Calculated properties

Q: What does DFT-r2SCAN give for gadolinium(III) telluride (space group No. 62)?
A: The atomic volume is 31.3 Å3/atom.

Q: What does MACE-MPA-0 (machine-learned potential) give for AgBi2SbTe4 (space group No. 139)?
A: The atomic volume is 32.1 Å3/atom.

Q: What does PET-OMat-S+D3(BJ) (machine-learned potential) give for Ga2SeS (space group No. 44)?
A: The atomic volume is 23.0 Å3/atom.

Q: What does GFN1-xTB (tight binding) give for Sn3Ge2Si7 (space group Cm)?
A: The atomic volume is 24.2 Å3/atom.

Task: estimate the HISS result for yttria (space group No. 12).
Answer: atomic volume 13.4 Å3/atom
Experiment gives Y2O3 (Ia-3) a volume of 14.87 Å³/atom (diffraction).

Q: What does DFT-r2SCAN give for HfTa4Sb4 (space group I4/m)?
A: The atomic volume is 21.5 Å3/atom.

Task: estimate the DFT-r2SCAN result for Y5GeTe4 (space group No. 87).
Answer: atomic volume 28.7 Å3/atom

Task: estimate the DFT-r2SCAN result for Zn2GeTe4 (space group No. 5).
Answer: atomic volume 30.3 Å3/atom

Q: What does DFT-PBEsol give for MnV5Co8Ga2 (space group No. 38) (remark: doubtful: it relaxed to a cell whose proportions differ from the given one's by over 8%)?
A: The atomic volume is 11.5 Å3/atom.

Task: estimate the r²SCAN+D3(BJ) result for HfTiSnS6 (space group No. 146).
Answer: atomic volume 21.7 Å3/atom

Task: estimate the DFT (LDA) result for D019 MoIr3.
Answer: atomic volume 14.0 Å3/atom
When it is measured, the volume is 14.29 Å³/atom (diffraction).

Q: What does DFT-r2SCAN give for Ti8Ir2Ga (space group No. 12)?
A: The atomic volume is 15.8 Å3/atom.